Simulation summary

[PW91] HfTi₂SiS₈ in Pmmm, (1,1) superlattice: density of states N(E) averaged over approximately E_F ± 0.4 eV = 0.197 states/eV per atom
[revPBE] CdZnS2 in P-4m2: cell volume per atom = 23.5 Å³/atom
[r2SCAN+rVV10] iron(II) bromide (FeBr₂), 2D sheet, bilayer, 0° twist, Br over deeper-lying Br: density of states N(E) averaged over approximately E_F ± 0.2 eV = 0.840 states/eV per atom, spin polarisation near the Fermi level = -100 %, maximum atom-resolved spin moment = 3.579 μB, bilayer binding energy = 0.210 J/m^2
[MACE-MPA-0 (machine-learned potential)] Cr₂Ti₂CN₃ in Cmm2, (2,2) superlattice: heat of formation = -0.98 eV per atom
[PBEsol] MoNbN₂ in P3̄m1: density of states N(E) averaged over approximately E_F ± 0.4 eV = 0.385 states/eV per atom
[PBE+D3(BJ)] magnesium chloride (MgCl₂), 2D sheet, double layer, interlayer rotation 180°, Cl–Cl eclipsed across the interface: valence band maximum below the vacuum level = 8.23 eV
[PBE] SiGeN₂O in Cm, (1,1) superlattice (remark: doubtful): hole conductivity effective mass (directional harmonic mean) = 3.000 m0
[PBEsol] face-centered cubic nickel: total magnetic moment per atom = 0.62 μB/atom [measured: saturation moment per atom = 0.62 μB (experimental value quoted from the CRC Handbook)]
[optB86b-vdW] CuPtRuTi in Pmmm (remark: doubtful): density of states N(E) averaged over approximately E_F ± 0.4 eV = 0.703 states/eV per atom
[SevenNet-0 (machine-learned potential)] NiCdS₂ in P3m1: heat of formation = -0.35 eV per atom
[r2SCAN] Ti₂ZrHfN₂ in Pm, (1,1) superlattice (remark: doubtful: it includes the strain energy of another functional's geometry): heat of formation = -1.39 eV per atom
[PW91] PtNiCo₂Ge₂Si₂ in Pmm2, (1,1) superlattice: total magnetic moment per atom = 0.06 μB/atom
[PBE] PbSb₂Te₄, 2D sheet, bilayer, 180° twist, Te on top of Sb (remark: doubtful): EA = 4.34 eV
[LDA] hafnium diselenide (HfSe₂), 2D sheet, double layer, interlayer rotation 180°, Se–Se eclipsed across the interface: bilayer binding energy = 0.108 J/m^2
[EAM (force field)] PdCoFe in P3m1: K_0 = 165 GPa
[PBEsol] half-Heusler SnPdZr: hole conductivity effective mass (directional harmonic mean) = 0.578 m0
[PBE] MgSO in R3m (remark: doubtful: it includes the strain energy of another functional's geometry): heat of formation = -1.20 eV per atom
[LDA] PtSe2, sheet, two layers, parallel, Se over a deeper Se (remark: doubtful: the gap is so narrow that the bands may be crossed or inverted): calculated minimum vertical band gap = 0.735 eV
[PBEsol] cubic CsSnBr3 in Pm-3m: heat of formation = -1.36 eV per atom
[PET-OMat-S (machine-learned potential)] InAlCu₂Ni₂ in P3m1, (1,1) superlattice: heat of formation = 0.09 eV per atom
[PBE+D3(BJ)] InGaS2, sheet: calculated band gap E_g = 1.99 eV
[PBEsol] Nb₂VTaC₂N₂ in Pm, (1,1) superlattice: crystal density = 9.357 g/cm3, mean NN distance = 2.176 Å, a-axis length = 5.063 Å, lattice parameter b = 2.805 Å, c lattice constant = 5.870 Å, lattice parameter β (conventional cell) = 90.03 deg
[LDA] platinum dioxide (PtO₂), 2D sheet: heat of formation = -0.74 eV per atom
[GW (G0W0@LDA)] tungsten sulfoselenide (WSeS) in P6̄m2, (2,2) superlattice: calculated band gap E_g = 1.23 eV [measured: WSeS (P3m1): optical gap = 1.84 eV (film, 1 layer, photoluminescence band centre)]
[PBEsol+D3] BiSbSe2Te, sheet, two layers, parallel, Se over Sb: EA = 4.76 eV
[SCAN] cadmium chloride (CdCl₂), 2D sheet, bilayer, 0° twist, Cl over deeper-lying Cl: calculated minimum vertical band gap = 4.327 eV
[PET-OMat-S (machine-learned potential)] Ti2NiCu in P4/nmm: G_Hill = 63.38 GPa, modulus of elasticity (Hill average) = 164.7 GPa, C11 = 192.1 GPa, C12 = 121.3 GPa, C13 = 99.76 GPa, C33 = 204.4 GPa [measured: Ti2NiCu (amorphous): Young's modulus = 93 GPa (bulk metallic glass)]
[PBE] ordered Si₀.₅Ge₀.₅ in Pmma, (2,2) superlattice: crystal density = 3.786 g/cm3, mean NN distance = 2.410 Å, a-axis length = 3.964 Å, lattice parameter b = 3.973 Å, c lattice constant = 5.610 Å, average distance from Si to its 4 nearest neighbors = 2.410 Å
[MACE-MPA-0 (machine-learned potential)] NbTaCN in Pmm2, (4,4) superlattice: cell volume per atom = 11.3 Å³/atom
[PBE] FeI2, sheet: total magnetic moment per atom = 1.33 μB/atom
[r2SCAN] FeCrN₂ in P3m1: density of states N(E) averaged over approximately E_F ± 0.4 eV = 0.641 states/eV per atom, spin polarisation near the Fermi level = -17.86 %, maximum atom-resolved spin moment = 2.810 μB
[r2SCAN] AgNaCl₂ in P4/mmm, (1,1) superlattice: heat of formation = -1.36 eV per atom